DFT results

LDA (VWN) predicts that Au substituting for Cu in CaMgCu [P4/nmm] (25% Au) has a density of states within about 0.4 eV of the Fermi level of 0.569 states/eV per atom.

PBEsol+DMFT gives ScMnGe [P-62m] a largest lasting moment of a d shell in the paramagnet of 2.426 μB and a largest instantaneous moment of a d shell of 2.926 μB.

DFT-HSE06 gives a (110)-oriented BeZnS2 surface [I-42d] (3.6 Å film) a mean distance to the nearest neighbour of 2.071 Å, a distance between the film's outermost nuclei of 2.373 Å and a shortest distance between two atoms of 2.002 Å.

r2SCAN+SOC predicts that Co3Si [Cmcm] has a density of states within about 0.2 eV of the Fermi level of 0.435 states/eV per atom, a largest spin moment on one atom of 1.840 μB and a largest orbital moment on one atom, in size of 0.068 μB.

EV93 gives a (010)-oriented SnO surface [P212121] (13.6 Å film) a calculated smallest direct gap of 1.254 eV. Measurements on bulk SnO (P4/nmm) find a smallest direct gap of 2.5 eV.

DFT-HSE06 predicts that W substituting for Mo in ZrMo2N3 [P63/mcm] (1 in 12) has a density of states within about 0.4 eV of the Fermi level of 0.375 states/eV per atom.

r2SCANh predicts that zircon-type ScVO4 [I41/amd] has a calculated band gap of 3.94 eV. Measurements on ScVO4 (I41/amd) find an optical gap of 3.49 eV (77 K, lowest band of the luminescence excitation spectrum).

DFT-PBEsol predicts that La2Rh4ZnGe3 [C222] has a density of states within about 0.4 eV of the Fermi level of 0.607 states/eV per atom.

DFT-PBEsol predicts that GaB2 [P6/mmm] has a calculated band gap of 0.00 eV.

DFT (LDA) predicts that Ti5Nb3C4 [Cm] has a density of states within about 0.4 eV of the Fermi level of 0.679 states/eV per atom.

DFT-r2SCAN predicts that vanadium at the indium position in In2Si2O7 [C2/m] (1 in 6) has a net spin moment of the cell of 2 μB and a largest spin moment on one atom of 1.674 μB.

DFT-HSE06 gives the (110) surface of BeSiSb2 [I-42d] (6.1 Å film) (remark: doubtful: it includes the strain energy of another functional's geometry) a surface energy of 0.86 J/m2.

TASK gives a sheet of MnGeSe4 [P2/m] (2 layers) a density of states within about 0.2 eV of the Fermi level of 0.155 states/eV per atom, a spin polarisation near the Fermi level of 43.80 % and a largest spin moment on one atom of 3.599 μB.

r2SCAN+SOC predicts that a (10-10)-oriented Zr3C2N surface [P-3m1] (11.4 Å film) has a work function of 4.11 eV.

M05-2X predicts that SnSO [P213] has a median energy of the optical transitions of 9.152 eV.

r2SCAN+D3(BJ)-ATM predicts that a neutral lanthanum vacancy (site 2 of 2) in La2HfZrO7 [Imma] (44-atom cell) has a net spin moment of the cell of 2.951 μB and a largest spin moment on one atom of 0.369 μB.